Calculated properties

cotunnite-type ThO2 by BLYP => volume 14.5 A^3/atom; vs lab value: ThO2 (Fm-3m): volume 14.57 Å³/atom (diffraction)
A15 V3Al by GGA-PBEsol => volume 13.5 A^3/atom
rock-salt CaTe in Fm-3m, #225 by DFT-LDA => volume 30.2 A^3/atom; vs lab value: volume 31.93 Å³/atom (diffraction)
Zn2In2O5 in P63/mmc by MACE-MPA-0 (machine-learned potential) => bulk modulus 136 GPa
LaYAl2S6 in R32, #155, (0001) plane strained biaxially by +2.4%, remaining dimensions unchanged by HSE06@PBE => calculated Eg^dir 2.342 eV
LaYCr2O6 in R3, #146, pressure: 7.5 GPa by PBE0 => calculated Eg^dir 5.276 eV, highest spin magnetic moment among all atomic sites 2.807 Bohr magnetons
Ta3Nb2Ru5 in P2/m by PET-OMat-S (machine-learned potential) (remark: without LO-TO splitting) => ω_max(Γ) 231 cm^-1
Mg6S5Se in P3m1, +2% biaxial strain in the (10-10) plane, other dimensions held by DFT-LDA => directionally averaged hole effective mass (harmonic mean) 0.634 m_0
SnSi3C4 in Cm, #8 by PET-MAD-S 1.6 (machine-learned potential) => Debye temperature ΘD from the average sound velocity 841.8 K
Ga2AlAs2Sb in Imm2 by r²SCAN => longest Ga–neighbour distance in the first coordination sphere 2.607 Å
ZrTa in Pm-3m, #221 by GGA-PBEsol => bulk modulus 141 GPa
TiSiO4 in I41md by rigid-ion Morse (force field) => volume 9.4 A^3/atom
Ti2V2CN in I-4m2, #119 by GGA-PBEsol => heat of formation -0.88 eV per atom
NaAg2SbTe4 in I-42m, #121 by PET-OMAD-S (machine-learned potential) => heat of formation -0.10 eV per atom
Re4S2Se3Te3 in P3m1, #156 by r2SCAN+rVV10 => volume 21.3 A^3/atom
HfIn in Pm-3m, #221 by vdW-DF-cx => calculated Eg 0.00 eV
ZnSnO2 in P21/m, at 9 GPa by PBE+D3(BJ) => volume 13.3 A^3/atom
HfSn2GeO8 in P2/m, #10 by GGA-PBE => me* 0.24 m_0
CdZnSi2O6 in R3, #146 by PBE+D3(BJ) (remark: doubtful) => directionally averaged hole effective mass (harmonic mean) 2.067 m_0
MnP-type NiSi in Pnma, #62, (010) biaxial strain, ε = -3% by MACE-MPA-0 (machine-learned potential) => volume 12.0 A^3/atom; vs lab value: unstrained NiSi (Pnma): volume 12.10 Å³/atom (diffraction)
In2SeS in P-1, #2 by PBE+D3(BJ) => calculated Eg 0.71 eV
RuCoAl in I4mm by DFT-LDA => total magnetic moment per atom 0.60 μ_B/atom
Fe2CoPtB2 in Fmm2, #42, using the Fe2CoNiB2 cell parameters by DFT-LDA => electronic density of states near the Fermi level (within about 0.2 eV) 1.066 states/eV per atom, degree of spin polarisation around EF -36.70 %, highest spin magnetic moment among all atomic sites 0.932 Bohr magnetons
MgZn7O8 in P3m1, -2% biaxial strain in the (0001) plane by rigid-ion Morse (force field) => strain energy 5.732 meV per atom, mean biaxial stress (tension positive) -4.061 GPa